## AlYZn (P6$_3$/mmc)
r²SCAN results
E$_f$: -0.52 eV/atom

## IrO$_6$PRb (P312)
MACE-MPA-0 (machine-learned potential) results
K$_0$: 65 GPa

## IGZO (R3m), under biaxial strain of +1% in the (10$\bar{1}$0) plane
HSE06 results
volume per atom: 11.8 A^3/atom

## AlAu$_8$Zn$_2$ (C2/m)
r²SCAN results
electronic DOS in a window of about ±0.4 eV centered on the Fermi energy: 0.260 states/eV per atom

## sulfur (P2$_1$/c), pressure: 3 GPa
vdW-DF-C09 results
calculated band gap: 1.84 eV
measured: S (Fddd) at ambient pressure: band gap = 2.65 eV (direct)

## Al$_6$As$_5$GaP$_2$ (Imm2)
r²SCAN results
hole effective mass (harmonic mean over directions): 0.311 m₀

## AlB2-type manganese diboride, [1$\bar{1}$00], [0001] shear strain component = +3.38%
HSE06 results
electronic DOS in a window of about ±0.4 eV centered on the Fermi energy: 0.070 states/eV per atom

## Hg2Zn3S5 (R3m), -1% uniaxial strain along [1-100]
r²SCAN results
strain energy per atom: 0.433 meV/atom
applied uniaxial stress (σ > 0 for tension): -0.626 GPa

## GaInNiO$_6$Sc (R3)
r²SCAN results
remark: doubtful
maximum local spin moment: 0.993 Bohr magnetons

## Ge$_2$Pt$_2$Ru$_5$Si$_2$ (P3m1)
r²SCAN results
electronic DOS in a window of about ±0.4 eV centered on the Fermi energy: 0.715 states/eV per atom

## V5RhIn2 (P-4m2)
SCAN results
electronic DOS in a window of about ±0.2 eV centered on the Fermi energy: 0.615 states/eV per atom

## C14H14N4O4 (P-1)
HSEsol results
calculated band gap: 3.12 eV

## cubic zinc sulphide
HSE06 results
calculated direct band gap: 3.278 eV
energy per atom referenced to the P3m1 structure: -0.59 meV/atom
measured: band gap = 3.8 eV (cubic, single crystal)

## CrCoF6 (R-3)
r²SCAN+rVV10 results
maximum local spin moment: 3.055 Bohr magnetons

## AgCo$_4$ (I4/m), in the IrCo$_4$ lattice
TASK results
net spin moment: 1.46 μB/atom

## Au$_4$RhSc$_5$ (P4/mmm)
LDA results
electronic DOS in a window of about ±0.2 eV centered on the Fermi energy: 0.748 states/eV per atom

## Ta3Mo5 (Imm2), +2% biaxial strain in the (100) plane, other dimensions held
r²SCAN results
electronic DOS in a window of about ±0.2 eV centered on the Fermi energy: 0.512 states/eV per atom
direction-averaged in-plane stress σ$_{ip}$ (positive for tension): 10.83 GPa

## Mg4SnTe4Se (Cm)
PBEsol results
E$_f$: -0.70 eV/atom

## Al$_3$In$_3$S$_2$Te$_4$ (Cm)
HSE06+D3(BJ) results
calculated direct band gap: 1.941 eV

## bismuth(III) sulfide (P31c)
LDA results
m$_e$*: 0.24 m₀
measured: Bi2S3 (Pnma): electron mass = 0.76 m_e (polycrystal, 3.4e+19 carriers per cm³, 295 K)

## Cl$_8$Hg$_2$K$_2$Pd (C2/m)
GLLB-SC results
remark: doubtful
m$_e$*: 2.35 m₀

## AgNiPd$_2$Sn$_2$ (P3m1)
PBEsol results
E$_f$: -0.34 eV/atom

## Ca$_3$In (Cmcm)
MACE-MPA-0 (machine-learned potential) results
volume per atom: 35.8 A^3/atom

## rhombohedral double perovskite Ba$_2$BiO$_6$Ta, pressure: 6 GPa
HSE06@PBE results
calculated band gap: 3.51 eV
measured: Ba2BiO6Ta (R-3): band gap = 3.2 eV (film, 40 nm, optical absorption)